DFT results

FePt6W (space group #123)
functional: HSE06
calculated band gap: 0.00 eV

Cd4MgHgSe4Te2 (space group Pmm2), at 1.5 GPa
functional: r²SCAN0+SOC
calculated band gap: 1.92 eV

F3IPdRb2 (space group #38)
functional: HSE06
calculated band gap: 2.13 eV

CoGa8Ni3Y4 (space group #8)
functional: HSEsol
calculated band gap: 0.00 eV

AlO4Ru (space group #14)
functional: PBEsol+DMFT
calculated band gap: 0.28 eV

HgS2SeZn2 (space group #160)
functional: HSE06
calculated band gap: 1.04 eV

CoGeTa (space group #216)
functional: r2SCAN
calculated band gap: 1.38 eV

Ag9Cu3Sn4 (space group #6), under biaxial strain of -1.5% in the (010) plane
functional: LDA
calculated band gap: 0.00 eV

rock-salt BaS (space group Fm-3m), +2.4% biaxial strain in the (111) plane
functional: QSGW
calculated band gap: 4.11 eV
experimental value: unstrained BaS (NaCl type, Fm-3m): band gap 3.81 eV (single crystal, 2 K, indirect, X conduction band to Gamma valence band)

quaternary Heusler CoFeGaMn (space group #216), under biaxial strain of +1.5% in the (001) plane
functional: PBEsol+SOC
calculated band gap: 0.00 eV

Na2Se3Si (space group #36)
functional: SCAN
remark: doubtful: the cell isn't fully relaxed
calculated band gap: 2.71 eV

O4VZr (space group #13), spin polarisation off
functional: HLE17
calculated band gap: 0.00 eV

Ca2NbO6Sc (space group #225)
functional: GW (G₀W₀@r²SCAN)
calculated band gap: 4.66 eV

Cd4Se7TeZn4 (space group #25), shear strain of +4.5% between the [001] and [100] directions
functional: GW (G₀W₀@HSE06)
calculated band gap: 1.73 eV

AgF6GaSn (space group #143)
functional: HSE06
calculated band gap: 5.04 eV

C3H12TlN (space group #160), at a pressure of 3 GPa
functional: GW (G₀W₀@PBEsol)
calculated band gap: 6.15 eV

Ni6InGaN (space group I-4m2)
functional: PBEsol+DMFT
calculated band gap: 0.00 eV

Ta2W5 (space group #12), under biaxial strain of +1% in the (001) plane
functional: r2SCAN
calculated band gap: 0.00 eV

MgNbRuAl (space group F-43m)
functional: HSE06
calculated band gap: 0.84 eV

Cu10AlIn (space group P-62m), +2% biaxial strain in the (0001) plane
functional: optB88-vdW
calculated band gap: 0.00 eV

carbon tetrafluoride phase II
functional: LC-ωPBE
calculated band gap: 17.67 eV

AgPdTlZn (space group #216)
functional: LDA
calculated band gap: 0.00 eV

L12 Ni3Sn (space group Pm-3m), +1% biaxial strain in the (001) plane
functional: OFR2
calculated band gap: 0.00 eV
experimental value: unstrained Ni3Sn (P63/mmc): band gap 0 eV (a metal, no gap)

TiSn3SSe7 (space group P3m1)
functional: r²SCANh
calculated band gap: 0.81 eV

niobium(V) oxide (Nb2O5) (space group #12), shear strain of +3% between the [001] and [010] directions
functional: PBEsol
calculated band gap: 2.60 eV
experimental value: Nb2O5 (phase not stated): band gap 3.4 eV (n-type)

Pb3S4Zn (space group #123), lattice fixed to that of Pb3CdS4
functional: PBEsol
calculated band gap: 0.22 eV

Al3C3Sc (space group #194)
functional: HSE06
calculated band gap: 0.75 eV

niobium ditelluride (NbTe2) (space group #187), -2% [1-100] uniaxial strain
functional: HSE06+D3(BJ)
calculated band gap: 0.00 eV
experimental value: unstrained NbTe2 (phase not stated): band gap 0 eV (metallic, no gap)

O6SbScZn2 (space group #146)
functional: HSE06
calculated band gap: 4.39 eV

AlB4N5 (space group I-4), -1.5% uniaxial strain along [001]
functional: TPSS
calculated band gap: 3.94 eV

ordered K0.25Cs0.75I (space group #65), lattice fixed to that of KTl3I4
functional: HSE06
calculated band gap: 5.07 eV

MgO12V5 (space group #5), +2% [100] uniaxial strain
functional: HSE12s
calculated band gap: 1.77 eV